monoclinic SnBiTe3 [P2_1/m] / DFT (LDA) / density of states within about 0.4 eV of the Fermi level: 0.483 states/eV per atom
B2 HfRu [Pm-3m] / DFT-PBEsol / density: 14.02 g/cm³ / mean distance to the nearest neighbour: 2.781 Å / lattice constant a: 3.211 Å / mean distance from Ru to its 8 nearest neighbours: 2.781 Å [observed: a = 3.225 Å (diffraction)]
MAX-phase Ti2GaC / DFT (LDA) / calculated band gap: 0.0 eV
tetragonal SrPtSnSiGe [P4mm], 2 + 2 superlattice / hybrid DFT (HSE06) / volume: 22 Å³ per atom
orthorhombic Pd4Ag2AlGa [Pmmm], 1 + 1 superlattice / hybrid DFT (HSE06) / formation energy: -0.7 eV per atom
tetragonal Ta2MoWN2 [P4mm], 1 + 1 superlattice / DFT (r2SCAN) / density of states within about 0.4 eV of the Fermi level: 0.261 states/eV per atom
hexagonal Sc4InGaS2 [P-6m2], 1 + 1 superlattice / DFT (r2SCAN) / density: 4.398 g/cm³ / mean distance to the nearest neighbour: 2.662 Å / lattice constant a: 3.567 Å / lattice constant c: 14.69 Å / mean distance from In to its 6 nearest neighbours: 3.081 Å / mean distance from Ga to its 6 nearest neighbours: 2.883 Å
trigonal TaV5 [P-3m1] / PET-OMat-S (machine-learned potential) / elastic constant C44: 33.60 GPa / Poisson's ratio (Hill average): 0.444 / longitudinal speed of sound in a polycrystal: 4.767 km/s / transverse speed of sound in a polycrystal: 1.508 km/s / elastic Debye temperature: 210.5 K